When Ag3O4 (space group Pm-3n, #223) is calculated with PBE, the average volume per atom is 13.9 Å3/atom. In the lab, Ag3O4 (P21/c) shows a volume of 12.84 Å³/atom (diffraction).

When TlRu2VO8 (space group C2, #5) is calculated with r2SCAN, the average volume per atom is 14.2 Å3/atom.

We ran PBE on RuSbS (space group F-43m, #216) and found that its average volume per atom is 22.2 Å3/atom.

We ran r²SCAN+rVV10 on Hf2CO2 (space group R-3m, #166) and found that its average volume per atom is 13.2 Å3/atom.

We ran r2SCAN on K2CoMnS4 (space group F222, #22) and found that its average volume per atom is 24.5 Å3/atom.

We ran r²SCAN+U+rVV10 on Cs3Hg2MnCl9 (space group R-3m, #166) and found that its average volume per atom is 29.4 Å3/atom.

We ran r²SCAN+rVV10 on LiHoP2S6 (space group P-31c, #163) and found that its average volume per atom is 21.9 Å3/atom.

We ran PBE on LaYNiZn3 (space group Cm, #8) and found that its average volume per atom is 20.3 Å3/atom.

When LiMnO2 (space group Pmmn, #59) is calculated with r²SCANh, the average volume per atom is 9.1 Å3/atom. When it is measured, the volume is 9.17 Å³/atom (diffraction).

When scheelite-type BaWO4 is calculated with r²SCANh, the average volume per atom is 16.8 Å3/atom.

When K2CoMn2S4 (space group C222, #21) is calculated with r²SCAN+rVV10, the average volume per atom is 22.2 Å3/atom.

When MnFe(PO4)2 (space group Pmc21) is calculated with r²SCAN+U, the average volume per atom is 11.4 Å3/atom.

We ran r²SCAN+U on Y2CuTiO6 (space group P-6m2) and found that its average volume per atom is 12.6 Å3/atom.

We ran r²SCAN+U on Al2CrVO6 (space group R3, #146) and found that its average volume per atom is 9.2 Å3/atom.

When D03 V3Ga is calculated with r2SCAN, the average volume per atom is 13.9 Å3/atom.

When Be2PdS3 (space group P4_2/mmc, #131) is calculated with HSEsol, the average volume per atom is 15.4 Å3/atom.

When SrThN4 (space group C2/m, #12) is calculated with r2SCAN, the average volume per atom is 14.2 Å3/atom.

When YPdGa (space group Pnma) is calculated with r2SCAN, the average volume per atom is 19.6 Å3/atom.

When NaMnF4 (space group Cmm2, #35) is calculated with r²SCAN+U, the average volume per atom is 13.0 Å3/atom. In experiments on NaMnF4 (P21/c), the volume is 12.81 Å³/atom (diffraction).

We ran r2SCAN on Ag3PO4 (space group Cm, #8) and found that its average volume per atom is 14.0 Å3/atom. In the lab, Ag3PO4 (P-43n) shows a volume of 13.68 Å³/atom (diffraction).

When Lu3Y2P4 (space group R-3m, #166) is calculated with PBE, the average volume per atom is 23.3 Å3/atom.

When Co3S2Br2 (space group P-4m2, #115) is calculated with r²SCAN+rVV10, the average volume per atom is 21.6 Å3/atom.

When CrVO3(AsO4) (space group P1, #1) is calculated with r2SCAN, the average volume per atom is 12.3 Å3/atom.

When CsLiCdTe2 (space group P4_2/mmc, #131) is calculated with r²SCAN+rVV10, the average volume per atom is 33.3 Å3/atom.